DFT results

## tetragonal Sr₂CuFeO₃S(1 0 0) (P4/nmm), 7.7-Å-thick slab
r2SCAN results
EA: 3.37 eV

## monoclinic Na₂Tl₃Br₅(1 0 0) (C2/m), 12.7-Å-thick slab
r2SCAN results
EA: 2.86 eV

## orthorhombic BaCaSn(0 1 0) (Pnma), 7.9-Å-thick slab
r2SCAN results
EA: 2.86 eV

## monoclinic BaSnCuSe₃(0 1 0) (P2₁/m), 8.3-Å-thick slab
r2SCAN results
EA: 3.42 eV

## trigonal CaMg₂PBi(11-20) (P3m1), 4.5-Å-thick slab
r2SCAN results
EA: 2.91 eV

## rock-salt KBr (Fm-3m), (001) surface, 19.7 Å film
PBEsol results
EA: 1.65 eV
lab value: KBr (Fm-3m): electron affinity = 0.9 eV (published photoelectric threshold minus luminescence-excitation gap)

## trigonal BaPdSbO₆(11-20) (P312), 10.5-Å-thick slab
BLYP results
EA: 6.46 eV

## rhombohedral Pb₄GeTe₅(11-20) (R-3m), 8.9-Å-thick slab
rSCAN results
EA: 3.89 eV

## tetragonal Ag₂CuPS₄(1 0 0) (I-4), 13.8-Å-thick slab
HSE06 results
EA: 3.80 eV

## MgCd4Se5, (010) film, about 9 Å thick ({110} on the underlying cubic axes), with S for the outermost Se
GAM results
EA: 4.13 eV

## Ca₂PbSnO₆, (010)-oriented film, roughly 12 angstroms thick, using the ordered phase's crystallographic axes, outermost oxygen atoms replaced by selenium
r2SCAN results
EA: 5.51 eV

## trigonal Cs₂PdTeO₆(11-20) (P-3m1), 9.6-Å-thick slab
PBEsol results
EA: 4.41 eV

## rhombohedral zirconium diselenide (ZrSe₂) (R-3m), 2D slab, 4 layers thick
vdW-DF-cx results
EA: 5.28 eV
lab value: ZrSe2 (P-3m1): electron affinity = 5.02 eV ((001) face, photoemission threshold minus known band gap)

## YFeF6 (C2/m), sheet, 1 layer
rVV10 results
EA: 6.77 eV

## orthorhombic yttrium orthoferrite(1 0 0) (Pnma), 8.3-Å-thick slab
HSE06 results
remark: doubtful: the run may have ended in a false, metastable or unconverged electronic or spin state
EA: 3.56 eV

## YTaIr2Sb2 (Pmn21), (100) surface, 11.2 Å film
HSE06 results
EA: 3.77 eV